Simulation summary

| Compound | Space group | System | Method | Remark | Result | experimental value |
|---|---|---|---|---|---|---|
| GeF2 | P212121 | - | GGA-PBE | - | hole effective mass (harmonic mean over directions) 2.403 m0 | - |
| W2MoTaN4 | No. 156 | [1-100] axis strained uniaxially by -2.4% | GGA-PBEsol | - | calculated band gap 0.0 eV | - |
| Mg3PdAu8 | P-4m2 | on the lattice of Mg3PdCu8 | revPBE | - | near-Fermi-level density of states (DOS, window half-width ≈ 0.4 eV) 0.244 states/eV per atom | - |
| Mn2OSe | No. 166 | - | GGA-PBEsol | - | formation energy -0.6 eV/atom | - |
| SnGeSeTe | - | sheet, -1.6% uniaxial strain in its plane, at right angles to a shortest lattice vector | LDA | doubtful | ionization energy 4.2 eV | - |
| Ge3SiO8 | C2/m | - | rev-vdW-DF2 | - | hole effective mass (harmonic mean over directions) 1.310 m0 | - |
| Rb2SnBr3I3 | Fmm2 | - | LDA | - | formation energy -1.3 eV/atom | - |
| Co2ZrSi6 | No. 164 | (11-20) biaxial strain, ε = -2% | TPSS | - | near-Fermi-level density of states (DOS, window half-width ≈ 0.2 eV) 0.312 states/eV per atom | - |
| Cu2ZnGeTe4 | No. 82 | (001) biaxial strain, ε = -1.6% | GGA-PBEsol | - | atomic volume 26 Å³ per atom | - |
| Al3PAs2 | No. 156 | (0001) biaxial strain, ε = +1.5% | WC | - | atomic volume 23 Å³ per atom | - |
| TiTaNbCo9 | No. 99 | (001) biaxial strain, ε = +2.4% | GGA-PBEsol | - | (001) out-of-plane strain -2.380 % | - |
| YInN2 | No. 123 | - | GGA-PBEsol | - | bulk modulus B0 166 GPa | - |
| hcp Pt | No. 194 | (0001) biaxial strain, ε = +3% | LAK | - | near-Fermi-level density of states (DOS, window half-width ≈ 0.2 eV) 2.207 states/eV per atom; mean Fermi velocity ⟨vF⟩ 3.143 10⁵ m/s; strain-induced change in total energy 27.58 meV/atom; ⟨σ∥⟩ (tension positive) 7.756 GPa | - |
| La2V2O9 | C2/m | on the lattice of La2Ta2O9 | r2SCAN+rVV10 | - | calculated band gap 0.0 eV | - |
| Sn5Ge5Si2 | Cm | - | GGA-PBE | - | formation energy 0.1 eV/atom | - |
| wurtzite-derived MgGeN2 | - | (100) biaxial strain, ε = +3% | PET-MAD-S 1.6 (machine-learned potential) | - | strain-induced change in total energy 20.05 meV/atom; ⟨σ∥⟩ (tension positive) 8.796 GPa | - |
| Ni2InSb | No. 225 | at 4 GPa | PET-OMat-S (machine-learned potential) | - | atomic volume 16 Å³ per atom | - |
| 1T-SnSSe | - | - | PBE0 | - | calculated band gap 2.1 eV | SnSSe (alloy, P-3m1): band gap = 1.59 eV (nanostructure, diffuse reflectance) |
| Pt3Ni5Si4 | P3m1 | +1.5% biaxial strain in the (10-10) plane | PET-OMat-S (machine-learned potential) | - | strain-induced change in total energy 3.462 meV/atom; ⟨σ∥⟩ (tension positive) 2.827 GPa | - |
| ScCu2InO4 | No. 12 | - | PBEsol+U | - | average electron effective mass 0.47 m0 | - |
| PtCoNi2 | No. 160 | - | GGA-PBE | - | atomic volume 12 Å³ per atom | - |
| Sc2InN3 | No. 71 | (001) biaxial strain, ε = +1.2% | PET-OMAD-S (machine-learned potential) | - | lowest optical phonon frequency at Γ (imaginary shown as negative) 140.1 1/cm | - |
| BaCo2As2 | No. 139 | biaxially strained by +4.5% in the (001) plane, cell otherwise fixed | GGA-PBEsol | - | magnetic moment 0.2 μ_B/atom | - |
| ScH3O3 | No. 176 | - | B3LYP | - | calculated direct gap Eg,dir 6.563 eV | - |
| LuInAl2As4 | No. 123 | keeping the ScInAl2As4 lattice | TPSS | - | near-Fermi-level density of states (DOS, window half-width ≈ 0.2 eV) 0.291 states/eV per atom | - |
| Cd2PCl | No. 160 | - | PBE+D3(BJ) | - | bulk modulus B0 33 GPa | - |
| LaRu2Cd2B | No. 123 | biaxially strained by +4.5% in the (001) plane, cell otherwise fixed | GGA-PBEsol | - | calculated band gap 0.0 eV | - |
| Cs2PtC2 | No. 164 | (10-10) biaxial strain, ε = -2.25% | r²SCAN | - | atomic volume 29 Å³ per atom | unstrained Cs2PtC2 (P-3m1): volume = 28.71 Å³/atom (diffraction) |
| Mn2CoNi | P4/mmm | - | TPSS | - | magnetic moment 2.2 μ_B/atom | - |
| Cd2I3Cl | No. 166 | (0001) biaxial strain, ε = +0.8% | PBEsol+D3(BJ) | doubtful | hole effective mass (harmonic mean over directions) 0.653 m0 | - |
| AgSbSe2 | No. 123 | [110] axis strained uniaxially by -0.75% | r²SCAN | - | length of lattice vector a 4.078 Å; cell parameter along the c axis 5.633 Å; D_calc 6.872 g cm⁻³; mean distance to the closest neighbouring atom 2.816 Å; min. Ag–1NN distance 2.816 Å; maximum first-shell bond length around silver 2.897 Å | unstrained AgSbSe2 (halite, Fm-3m): density = 6.6 g/cm³ |
| fcc Sn | - | [111] axis strained uniaxially by +1.2% | LDA | doubtful: the k-mesh, or the interpolation on it, may be too coarse | strain-induced change in total energy -0.965 meV/atom; uniaxial normal stress (compression negative) -0.640 GPa | - |